{"formula": "InY4N5", "sg": "R-3m, rhombohedral", "case": "keeping the Sc4InN5 lattice", "xc": "PBEsol0", "calculated minimum direct band gap [eV]": 2.251}
{"formula": "AlIn3Sc2N6", "sg": "Pmm2, orthorhombic", "case": "external pressure of 2 GPa", "xc": "PBEsol", "calculated minimum direct band gap [eV]": 1.194}
{"formula": "GeSi2O6", "sg": "C2", "case": "+3% shear strain between [100] and [010]", "xc": "PBE", "calculated minimum direct band gap [eV]": 4.707}
{"formula": "galena (PbS)", "sg": "Fm-3m", "case": "started as rocksalt", "xc": "PBEsol", "calculated minimum direct band gap [eV]": 0.207, "experimental value": "smallest direct gap = 0.41 eV (rocksalt, 300 K)"}
{"formula": "SnZrO4", "sg": "P-3m1, trigonal", "case": "(0001)-plane biaxial strain: -0.75%", "xc": "GW (G0W0@PBE)", "calculated minimum direct band gap [eV]": 3.882}
{"formula": "layered CoLiO2", "sg": "R-3m, rhombohedral", "case": "(0001)-plane biaxial strain: +3%", "xc": "r²SCAN", "calculated minimum direct band gap [eV]": 1.863}
{"formula": "ZnMg2O3", "sg": "P6_3mc, hexagonal", "xc": "BLYP", "calculated minimum direct band gap [eV]": 2.406}
{"formula": "ordered Sn0.2Si0.8C", "sg": "I-4m2, tetragonal", "case": "under biaxial strain of +1.5% in the (001) plane, other dimensions fixed", "xc": "PBE0", "calculated minimum direct band gap [eV]": 2.821}
{"formula": "SrS2", "sg": "I4/mmm, tetragonal", "xc": "HSE06", "calculated minimum direct band gap [eV]": 2.792}
{"formula": "rhombohedral TiBaO3", "xc": "GW (G0W0@LDA)", "calculated minimum direct band gap [eV]": 4.671, "experimental value": "TiBaO3 (tetragonal, P4mm): smallest direct gap = 3.05 eV (single crystal, 298 K, from k^2 extrapolation, optical absorption edge)"}
{"formula": "InAlN2", "sg": "C2/m", "xc": "HSEsol", "calculated minimum direct band gap [eV]": 2.869, "experimental value": "Al0.5In0.5N (alloy, wurtzite, P63mc): optical gap = 2.56 eV (film, sputtered on sapphire, degenerate n-type 10^20-10^21 cm-3, Burstein-Moss shifted)"}
{"formula": "Sc2InN3", "sg": "C2/m", "case": "+5.4% shear strain between [010] and [001]", "xc": "HSE06", "calculated minimum direct band gap [eV]": 2.908}
{"formula": "hexagonal ZnS", "case": "uniaxially strained by +0.8% along [11-20]", "xc": "LDA", "calculated minimum direct band gap [eV]": 2.490, "experimental value": "unstrained ZnS (2H, P63mc): band gap = 3.91 eV (2 K, gap at Gamma)"}
{"formula": "ordered BiSbSe0.5Te2.5", "case": "isolated sheet", "xc": "PBE+D3(BJ)", "calculated minimum direct band gap [eV]": 1.021}
{"formula": "GaIn2As3", "sg": "P3m1, trigonal", "case": "keeping the In2GaP3 lattice", "xc": "PBE+D4", "remark": "doubtful: the gap is so narrow that the bands may be crossed or inverted", "calculated minimum direct band gap [eV]": 0.075}
{"formula": "Cs2S3", "sg": "Cmc2_1, orthorhombic", "case": "(010)-plane biaxial strain: -1%", "xc": "HSE06", "calculated minimum direct band gap [eV]": 2.491}
{"formula": "InGaAl2P4", "sg": "Pmm2", "xc": "AM05", "calculated minimum direct band gap [eV]": 1.571}
{"formula": "yellow-phase PbCsI3", "xc": "PBE0@PBE", "calculated minimum direct band gap [eV]": 3.880}
{"formula": "ordered Cd0.5Zn0.5S0.5Se0.5", "sg": "P-6m2, hexagonal", "case": "keeping the PbZnSSe lattice", "xc": "HSE06", "calculated minimum direct band gap [eV]": 0.543, "experimental value": "Cd0.5Zn0.5S0.5Se0.5 (wurtzite, P63mc): band gap = 2.45 eV (film, 300 K, optical transmission)"}
{"formula": "ordered InGa0.5Al0.5Se3", "sg": "Cm, monoclinic", "xc": "HSE06@PBE", "calculated minimum direct band gap [eV]": 1.212}
{"formula": "ordered In0.5Ga0.5S", "case": "isolated sheet, keeping the InGaSe2 lattice", "xc": "PBEsol", "calculated minimum direct band gap [eV]": 1.345}
{"formula": "ordered W0.5Mo0.5O3", "sg": "Imma, orthorhombic", "case": "ε = +1.5% along [010], all other strain components zero", "xc": "r²SCAN", "calculated minimum direct band gap [eV]": 0.471}
{"formula": "Zn5MgO6", "sg": "R3, rhombohedral", "xc": "HSE06@PBE", "calculated minimum direct band gap [eV]": 2.855}
{"formula": "K2LuCuI6", "sg": "Fm-3m", "xc": "rSCAN", "calculated minimum direct band gap [eV]": 2.209}
{"formula": "ordered Sc0.5In0.25Al0.25N", "sg": "Pmmm, orthorhombic", "xc": "r2SCAN0", "calculated minimum direct band gap [eV]": 3.030}
{"formula": "VTaO5", "sg": "Pmc2_1, orthorhombic", "xc": "r2SCANh", "calculated minimum direct band gap [eV]": 2.887}
{"formula": "4H-SiC", "xc": "PBE0@PBE", "calculated minimum direct band gap [eV]": 5.079, "experimental value": "SiC (3C, F-43m): smallest direct gap = 6.0 eV (298 K)"}
{"formula": "YLaO3", "sg": "P3m1, trigonal", "xc": "PBE0@PBE", "calculated minimum direct band gap [eV]": 6.985}
{"formula": "InGaAlN3", "sg": "Cm", "xc": "HSE06@PBE", "calculated minimum direct band gap [eV]": 2.250}
{"formula": "Li8HfO6", "sg": "R-3", "xc": "GLLB-SC", "calculated minimum direct band gap [eV]": 8.836}
{"formula": "NbScO4", "sg": "P-4m2, tetragonal", "case": "external pressure of 12 GPa", "xc": "GW (G0W0@PBE)", "calculated minimum direct band gap [eV]": 3.337, "experimental value": "NbScO4 (P2/c): optical gap = 4.8 eV (from a fit with excitons, not a Tauc plot, at room temperature, by diffuse reflectance, on a powder)"}
{"formula": "Sc2O3", "sg": "R-3c, rhombohedral", "xc": "PBEsol", "calculated minimum direct band gap [eV]": 4.269, "experimental value": "Sc2O3 (bixbyite, Ia-3): band gap = 6.3 eV"}